Q: What does PET-MAD-S 1.6 (machine-learned potential) give for NaAg2AlF6 (Fm-3m)?
A: The formation energy is -2.6 eV per atom.

Q: What does HSEsol give for Ru5Ni (Cmmm)?
A: The calculated band gap is 0.0 eV.

Q: What does PBEsol give for TlSbF6 (R-3m) (relaxed from C2/m)?
A: The calculated band gap is 4.3 eV.

Q: What does PET-OMat-S (machine-learned potential) give for Co3Pt4Cu5 (P3m1) (uniaxial ε_[11-20] = +1.5%, ε⊥ = 0)?
A: The energy relative to the unstrained cell is 2.742 meV/atom and the uniaxial stress, positive in tension is 4.318 GPa.

Task: estimate the OFR2 result for Hf2TiRu (P4/mmm) (-1.5% biaxial strain in the (001) plane).
Answer: density of states within about 0.2 eV of the Fermi level 1.152 states/eV per atom, mean Fermi velocity 3.072 10⁵ m/s and mean in-plane stress, positive in tension -3.660 GPa

Q: What does HISS give for RuCo2Ni2Si10 (R3m) (-3.6% biaxial strain in the (0001) plane, other dimensions held)?
A: The density of states within about 0.4 eV of the Fermi level is 0.176 states/eV per atom.

Task: estimate the PBEsol result for cubic PdSe2 (P = 4 GPa).
Answer: volume 19 Å³ per atom
When PdSe2 (Pbca) at ambient pressure is measured, the volume is 21.20 Å³/atom (diffraction).

Q: What does vdW-DF2 give for RuAg7 (I4/mmm)?
A: The magnetic moment is 0.0 μB per atom.

Task: estimate the MACE-MPA-0 (machine-learned potential) result for FeSi2 (Fm-3m) (+1.5% biaxial strain in the (111) plane).
Answer: volume 13 Å³ per atom
As measured, unstrained FeSi2 (P4/mmm) has a volume of 12.88 Å³/atom (diffraction).

Q: What does r2SCAN+D3(BJ) give for C3H3BrN2O3 (P2_1/m) (ε_biax = -1% in the (001) plane)?
A: The calculated band gap is 3.3 eV.

Q: What does PBEsol give for L12 Cu3Al (Pm-3m)?
A: The formation energy is -0.2 eV per atom.
In the lab, Cu3Al (phase not stated) shows a formation enthalpy of -16.8 kcal/mol (298 K).

Task: estimate the PBEsol result for MoWIr6Ge8 (R3) (at 16 GPa).
Answer: density of states within about 0.4 eV of the Fermi level 0.546 states/eV per atom